First-principles data

Q: What does DFT (PBEsol) give for SrInGaO$_4$ in Imma (in the BaInGaO$_4$ lattice) (remark: doubtful)?
A: The reciprocal of the direction-averaged inverse hole effective mass is 3.088 m0.

Task: estimate the GLLB-SC result for PbTe (lead telluride) in Cmcm.
Answer: reciprocal of the direction-averaged inverse hole effective mass 0.200 m0
In experiments on PbTe (rock salt, Fm-3m), the hole mass is 0.2 m_e.

Q: What does PET-OMat-S (machine-learned potential) give for triclinic Cu2ZnGeS3Te in P1, No. 1 (P1 ordered phase, 42% dissimilar pairs)?
A: The atomic volume is 21.1 Å3/atom.

Q: What does rSCAN give for RbK4CuAs2 in R-3m, No. 166 (remark: doubtful)?
A: The reciprocal of the direction-averaged inverse hole effective mass is 1.119 m0.

Task: estimate the PBEsol+SOC result for Fe$_3$As in P6$_3$/mmc (all spins aligned parallel).
Answer: magnetic moment per atom 1.50 μ_B/atom

Q: What does DFT (r2SCAN) give for Mo$_2$CrTaN$_4$ in P$\bar{3}$m1 (in the Mo$_2$CrRuN$_4$ lattice)?
A: The avg. NN distance r$_{NN}$ is 2.111 Å and the average distance from the Ta site to its 6 nearest neighbors is 2.222 Å.

Task: estimate the HSE06+D3 result for Li2TiCl6 in P-31m.
Answer: computed direct band gap 3.636 eV

Q: What does DFT (PBEsol) give for Mn$_2$Co$_{21}$B$_6$ in Fm$\bar{3}$m?
A: The magnetic moment per atom is 0.85 μ_B/atom.

Q: What does DFT (r2SCAN) give for BaSiP2O8 in C2/m (remark: doubtful)?
A: The reciprocal of the direction-averaged inverse hole effective mass is 2.066 m0.

Q: What does rev-vdW-DF2 give for trigonal selenium in P3$_1$21 (shear strain of +1.5% between the [11$\bar{2}$0] and [0001] directions) (remark: doubtful: it relaxed to a cell whose proportions differ from the given one's by over 8%)?
A: The strong optical absorption onset E$_{onset}$ at 10 μm⁻¹ is 1.098 eV, the reflectance (589 nm) is 56.43 %, the real refractive index (589 nm) is 5.984, the Im(ñ) at 589 nm is 2.481, the real refractive index (193 nm) is 1.372 and the Im(ñ) at 193 nm is 1.263.
In the lab, unstrained Se (trigonal, class 32, P3121) shows a refractive index of 2.737 (single crystal, at 1150 nm, in the basal plane).

Task: estimate the PET-OMat-S (machine-learned potential) result for Cd2Sn2STe3 in P4mm.
Answer: atomic volume 30.3 Å3/atom

Q: What does DFT (r2SCAN) give for InGa$_5$P$_2$As$_4$ in Pm?
A: The reciprocal of the direction-averaged inverse hole effective mass is 0.156 m0.

Task: estimate the DFT (LDA) result for WRe$_2$S$_4$Se$_2$ in P$\bar{6}$m2 (remark: doubtful).
Answer: largest single-site spin moment (m$_{max}$) 0.000 μB

Q: What does DFT (PBEsol) give for KLaTi$_2$O$_6$ in Amm2?
A: The atomic volume is 11.8 Å3/atom.

Task: estimate the hybrid DFT (HSE06) result for NiAs-type barium oxide in P6$_3$/mmc.
Answer: computed direct band gap 3.867 eV, polycrystalline shear modulus in the Voigt-Reuss-Hill approximation 29.68 GPa, Hill-averaged Young's modulus 78.38 GPa, C$_{11}$ 114.7 GPa, C$_{12}$ 64.05 GPa and C$_{13}$ 31.42 GPa
In experiments on BaO (Fm-3m), the shear modulus is 36.7 GPa. In experiments on BaO (NaCl type, Fm-3m), the smallest direct gap is 3.98 eV (single crystal, 2 K, direct gap at X point).

Task: estimate the DFT (r2SCAN) result for CaPtP$_6$ in C2/m (remark: doubtful).
Answer: CBM effective mass 0.44 m0

Q: What does HSE06+BSE give for beta-PbO in Pbcm (at 0.5 GPa)?
A: The refractive index at λ = 589 nm from the Bethe–Salpeter equation is 2.877.
In experiments on PbO (Pbcm) at ambient pressure, the refractive index is 2.61 (mineral optics).

Task: estimate the PET-OMAD-S (machine-learned potential) result for Na$_5$AgAs$_2$S$_8$ in Pm (uniaxially strained by -0.75% along [010]).
Answer: atomic volume 25.3 Å3/atom

Q: What does DFT (PBEsol) give for FeB (iron monoboride) in Cmcm (uniaxially strained by +1% along [010])?
A: The lattice parameter b is 7.470 Å, the c-axis length is 2.941 Å, the crystal density is 7.114 g cm⁻³, the avg. NN distance r$_{NN}$ is 1.962 Å, the d$_{min}$(B–first shell) is 1.816 Å and the first-shell B bond distance (max.) is 1.816 Å.
Experiment gives FeB (Cmcm) a = 2.951, b = 7.564, c = 2.953 Å (powder, X-ray diffraction, on the paper's own axes). Experiment gives unstrained FeB (orthorhombic, Pnma) a density of 6.7 g/cm³.

Task: estimate the DFT (PBEsol) result for orthorhombic tridymite (silica) in C222$_1$ ([100] axis strained by +2%, remaining dimensions unchanged).
Answer: E$_{strained}$ − E$_{unstrained}$ 0.865 meV per atom and uniaxial stress (tension positive) 1.232 GPa

Task: estimate the BLYP result for BaCaIr$_2$O$_8$ in C2.
Answer: D(E) averaged from about 0.4 eV below to about 0.4 eV above E$_F$ 0.599 states/eV per atom, spin polarisation near the Fermi level 39.23 % and largest single-site spin moment (m$_{max}$) 0.444 μB

Q: What does MACE-MPA-0 (machine-learned potential) give for Co3Pt5 in P4/mmm?
A: The C$_{44}$ is 118.5 GPa, the Hill-averaged Poisson ratio is 0.320, the speed of sound (longitudinal, polycrystalline) is 4.755 km s⁻¹, the transverse sound velocity v$_t$ of the polycrystalline aggregate is 2.449 km s⁻¹ and the Debye temperature from elastic wave velocities is 337.9 K.

Q: What does rVV10 give for C7H3F2As in P21/m?
A: The formation energy per atom is -0.16 eV atom⁻¹.

Task: estimate the B3LYP result for MgPbHg$_2$Te$_4$ in I$\bar{4}$2m.
Answer: computed band gap E$_g$ 1.10 eV

Task: estimate the hybrid DFT (HSE06) result for Cd$_7$Al in Fm$\bar{3}$m.
Answer: atomic volume 21.7 Å3/atom

Task: estimate the DFT (LDA) result for CoAu2CuSn2 in C2/m.
Answer: D(E) averaged from about 0.4 eV below to about 0.4 eV above E$_F$ 0.661 states/eV per atom and largest single-site spin moment (m$_{max}$) 0.801 μB

Q: What does HSE06+D3 give for C$_{20}$H$_{18}$ in C2 (under biaxial strain of +3.6% in the (001) plane)?
A: The first-shell C bond distance (max.) is 1.507 Å and the out-of-plane strain normal to (001) is -4.749 %.

Q: What does optB88-vdW give for KTaSe$_2$ in P6$_3$/mmc?
A: The formation energy per atom is -0.98 eV atom⁻¹.

Task: estimate the DFT (PBEsol) result for Hf$_3$Zr$_3$N$_2$ in R32 (pressure: 6 GPa).
Answer: D(E) averaged from about 0.2 eV below to about 0.2 eV above E$_F$ 0.748 states/eV per atom

Q: What does HSE06+D3 give for C$_8$H$_6$S$_2$ in P2$_1$/c (uniaxially strained by -0.75% along [001])?
A: The first-shell H bond distance (max.) is 1.082 Å and the average Poisson strain is 0.323 %.

Task: estimate the EAM (force field) result for W$_5$Co in Cmmm (uniaxially strained by -2.25% along [100]).
Answer: E$_{strained}$ − E$_{unstrained}$ 8.534 meV per atom and uniaxial stress (tension positive) -7.849 GPa

Q: What does r²SCAN-L give for Sr$_4$SSe$_3$ in P4/mmm (remark: doubtful: it includes the strain energy of another functional's geometry)?
A: The formation energy per atom is -2.29 eV atom⁻¹.